Computed values

formula & space group & case & theory & remark & result & experimental value \\
\hline
Sn$_2$LaNaO$_6$ & No. 25 & - & LAK & doubtful: it includes the strain energy of another functional's geometry & formation energy -2.4 eV per atom & - \\
Cs2RbBiF6 & Fm-3m & -0.8% biaxial strain in the (001) plane & DFT (PBE) & - & volume 25 Å³ per atom & unstrained Cs2RbBiF6 (Fm-3m): volume = 22.96 Å³/atom (diffraction) \\
CdSc2O4 & R3m & - & DFT (PBE) & doubtful: it includes the strain energy of another functional's geometry & formation energy -2.7 eV per atom & - \\
Zn$_2$NaGe$_2$ & No. 139 & uniaxial [001] strain of +2% & DFT (LDA) & - & volume 18 Å³ per atom & - \\
Bi2Te3 & - & sheet & LAK & - & ionization potential 5.6 eV & - \\
ZrSiC$_2$ & No. 186 & -1% biaxial strain parallel to (0001) & revPBE & - & hole mass (harmonic mean over directions) 0.626 m_e & - \\
NdLaO$_3$ & No. 156 & +0.8% biaxial strain parallel to (0001) & SevenNet-l3i5 (machine-learned potential) & - & volume 16 Å³ per atom & - \\
CdPbSeTe & No. 160 & at p = 6 GPa & DFT (PBE) & - & volume 26 Å³ per atom & - \\
RuCaO$_2$Te & No. 123 & - & SevenNet-l3i5 (machine-learned potential) & - & lowest optical phonon at the zone centre (negative if imaginary) -179.5 cm⁻¹ & - \\
NbVO$_4$ & No. 4 & - & DFT (r2SCAN) & doubtful & mean distance to the nearest neighbour 1.980 Å & - \\
Ga$_6$CrLaLu & No. 216 & - & DFT (r2SCAN) & - & net magnetic moment 0.3 μB per atom & - \\
wurtzite ZnSe & - & uniaxial [0001] strain of -0.5% & DFT (PBE) & - & energy relative to the unstrained cell 0.250 meV/atom; uniaxial stress, positive in tension -0.499 GPa & - \\
TiSnBa$_2$O$_6$ & No. 123 & +4.5% biaxial strain parallel to (001) & DFT (PBE) & - & volume 15 Å³ per atom & - \\
Cr2Ni12P7 & P-6 & - & DFT (PBE) & - & volume 12 Å³ per atom & - \\
InAuTe$_2$ & No. 187 & - & PBE+D3(BJ) & - & volume 34 Å³ per atom & - \\
Al$_4$TaTi & No. 38 & - & DFT (PBE) & - & density of states within about 0.2 eV of the Fermi level 0.575 states/eV per atom & - \\
LaB$_6$ & No. 221 & +1.5% shear, axes [110] and [001] & DFT (PBE) & - & lowest optical phonon at the zone centre (negative if imaginary) 174.9 cm⁻¹ & - \\
MoRuSi & F-43m & - & DFT (PBEsol) & - & volume 16 Å³ per atom & - \\
TaNb3As2P2 & Cm & - & DFT (PBEsol) & - & formation energy -0.9 eV per atom & - \\
GaZr & No. 62 & - & DFT (PBEsol) & - & formation energy -0.7 eV per atom & - \\
Sr5Co2MnO10 & Cm & - & PBE+U & - & net magnetic moment 0.6 μB per atom & - \\
ZrSi$_5$C$_3$Ge$_3$ & No. 6 & at p = 4 GPa & DFT (PBEsol) & - & longest distance from Ge to its first shell of neighbours 3.002 Å; change in volume -3.294 % & - \\
ScLuAl2O6 & P-3m1 & - & DFT (PBE) & - & hole mass (harmonic mean over directions) 1.161 m_e; shear modulus (Hill average) 95.84 GPa; Young's modulus (Hill average) 245.6 GPa; elastic constant C11 288.0 GPa; elastic constant C12 124.5 GPa & - \\
NbCrN$_2$ & No. 187 & - & DFT (PBEsol) & - & formation energy -0.9 eV per atom & - \\
Cs$_2$Se & No. 14 & - & DFT (PBE) & - & shortest distance from Cs to another atom 3.572 Å & - \\
BiSbSe2Te & - & sheet, +2% uniaxial strain along a shortest lattice vector & DFT (PBEsol) & - & ionization potential 5.6 eV & - \\
Al$_2$Ca & No. 139 & - & DFT (LDA) & - & density of states within about 0.2 eV of the Fermi level 0.458 states/eV per atom & - \\
Ti$_2$TaNbSi$_4$ & No. 25 & - & WC & - & calculated band gap 0.0 eV & - \\
Mg2GeO4 & Fd-3m & +2% biaxial strain in the (110) plane & DFT (PBEsol) & doubtful & hole mass (harmonic mean over directions) 0.913 m_e & - \\
Al$_3$SnTiZr$_3$ & No. 6 & fixed Zr$_3$TiGaAl$_3$ cell & DFT (PBEsol) & doubtful & density of states at the Fermi level 0.584 states/eV per atom & - \\
Heusler SnMnNi$_2$ & - & - & rSCAN & - & net magnetic moment 1.1 μB per atom & saturation moment per atom = 1.012 μB (saturation magnetisation) \\
GaAlCu$_2$O$_4$ & No. 164 & - & TPSS & - & calculated band gap 1.3 eV & CuAl0.5Ga0.5O2 (alloy, R-3m): band gap = 2.84 eV (optical absorption) \\